DFT results

[r2SCAN meta-GGA] MoCrReB6 (P3m1): formation energy = -0.40 eV atom⁻¹
[r2SCAN meta-GGA] orthorhombic Sr3N2Te (Pnma): density ρ = 4.63 g/cm3, ΔE vs. competing phases = 90 meV/atom, cohesive energy Ec = 3.95 eV atom⁻¹
[r2SCAN meta-GGA] orthorhombic PbW3O9 (lead tungsten oxide) (Cmcm): magnetic moment = 0.00 μ_B/atom
[r2SCAN meta-GGA] zinc blende beryllium oxide: V/N = 6.8 A^3/atom; vs experiment: BeO (P63mc): volume 6.90 Å³/atom (diffraction)
[r2SCAN+rVV10] Rb3Au3Sb2 (R-3m): magnetic moment = 0.00 μ_B/atom
[r2SCAN meta-GGA] orthorhombic Mn8CoGa intermetallic (Pmn2_1): density ρ = 6.70 g/cm3, cohesive energy Ec = 3.42 eV atom⁻¹, Fermi-level density of states = 0.60 per eV per atom
[r2SCAN meta-GGA] tetragonal AcCdInO4 (actinium cadmium indium oxide) (P4_122): magnetic moment = 0.00 μ_B/atom
[r2SCAN meta-GGA] tetragonal Mn4Co2Ga2C (manganese cobalt gallium carbide) (I4/mmm): V/N = 12.0 A^3/atom
[HSE06 hybrid DFT] CsMnFeS3 (C2221): calculated Eg = 1.78 eV
[DD-r2SCANH with spin-orbit coupling] RbCd(CO3)F (P-6c2): calculated Eg = 7.46 eV; vs experiment: band gap 5.35 eV (optical absorption edge)
[r2SCAN+U] monoclinic VLiO2F2 (P2_1): V/N = 10.4 A^3/atom
[r2SCAN meta-GGA] cubic LiAlGe (lithium aluminum germanide) (F-43m): bulk modulus = 62 GPa